Simulation summary

formula & symmetry & functional & result & expt. \\
\hline
aluminium antimonide & Pa-3 & AM05 & volume 26.6 Å3/atom & AlSb (F-43m): volume 28.86 Å³/atom (diffraction) \\
SnNbTi$_2$ & Fm-3m & r²SCAN+D3(BJ) & near-Fermi-level density of states (DOS, window half-width ≈ 0.2 eV) 0.725 states/eV per atom; avg. Fermi velocity v$_F$ 3.509 10⁵ m/s; Drude plasma energy ħω_p averaged over directions 3.890 eV; (ρλ)_avg over directions 11.79 10⁻¹⁶ Ω m² & - \\